Formula; Space group; System; lab value; Functional; Remark; Volume [Å³/atom]
NaMnH3; Pm-3m; -; -; r²SCAN; not the ground state; 10.5
GaAlP2; R3m; +3% biaxial strain in the (11-20) plane; -; MACE-MPA-0 (machine-learned potential); -; 21.6
Si3CGe2; Cm; -1% biaxial strain in the (010) plane; -; PET-OMat-S (machine-learned potential); -; 17.2
BaSrRu2O6; Amm2; +0.5% uniaxial strain along [100]; -; SevenNet-0 (machine-learned potential); -; 13.2
SnCdPAs; R3m; -; -; GGA-PBEsol; -; 26.8
Ta3Ge4Si2; C222; -1% uniaxial deformation along [001]; -; r²SCAN; -; 15.4
NbTaLi2O6; C2; -0.5% uniaxial deformation along [001]; -; SevenNet-l3i5 (machine-learned potential); -; 12.6
CdHgSTe; P3m1; +1% biaxial strain in the (0001) plane; -; PW91; -; 31.8
TaMo3S5Se3; Pm; -1.5% uniaxial strain along [001]; -; optB88-vdW; -; 19.7
CdCaF4; Cmmm; -; -; GGA-PBEsol; -; 15.4
Sn2HfN4; Pm; -; -; GGA-PBEsol; -; 16.1
Ge5Si3; P3m1; +1.2% biaxial strain in the (0001) plane; -; GFN1-xTB (tight binding); -; 23.7
AlGa5N6; P3m1; -; -; GGA-PBEsol; -; 11.2
ordered Mg0.75Zn0.25O; P4/mmm; -4.5% uniaxial deformation along [001]; -; GGA-PBEsol; -; 9.3
W2MoO9; P4/mmm; at 4 GPa; -; LDA; -; 13.3
ordered Cd0.5Zn0.5S; P-4m2; -; -; PET-OMat-S+D3(BJ) (machine-learned potential); -; 22.2
Ti3NbO8; C2/m; -; -; GGA-PBEsol; -; 10.7
CoFeB2; I-4m2; -; -; GGA-PBEsol; -; 7.7
ZrVTa2Ti2C6; P3m1; -2% biaxial strain in the (0001) plane; -; GGA-PBEsol; -; 10.3
TiZrSr2O6; P4/mmm; -; -; GGA-PBEsol; -; 13.0
ordered CdS0.5Se0.5; Cm; -; -; PET-OMAD-S (machine-learned potential); -; 26.4
Li2CO3 (lithium carbonate); C2/c; -; volume = 9.74 Å³/atom (diffraction); GGA-PBE; -; 9.0
2H-tungsten diselenide; -; (0001) biaxial strain, ε = +1.6%; unstrained WSe2 (P63/mmc): volume = 20.15 Å³/atom (diffraction); LDA; -; 19.9
HfSiO4 (hafnium silicate); F-43m; -; HfSiO4 (I41/amd): volume = 10.73 Å³/atom (diffraction); r²SCAN; -; 22.8
CoTiSi; P-62m; -; -; PET-OMat-S (machine-learned potential); -; 13.0
In2Co4SmSi4; I-42m; -; -; GGA-PBE; -; 15.7
Sn2Cu3Ag3; Pm; -1.6% uniaxial deformation along [001]; -; PET-OMat-S (machine-learned potential); -; 17.0
wurtzite magnesium telluride; -; (11-20) biaxial strain, ε = +2.4%; unstrained MgTe (P63mc): volume = 32.42 Å³/atom (diffraction); PET-MAD-S 1.6 (machine-learned potential); -; 34.7
In8NAs4Sb3; P3m1; -; -; GGA-PBEsol; -; 28.8
MgZnO2; R-3m; -; -; PET-OMAD-S (machine-learned potential); -; 9.5
GaBSb2; P-4m2; under 4 GPa; -; GGA-PBE; -; 22.4
rhombohedral trinickel diselenide; -; -; volume = 15.21 Å³/atom (diffraction); r²SCAN+rVV10; -; 14.7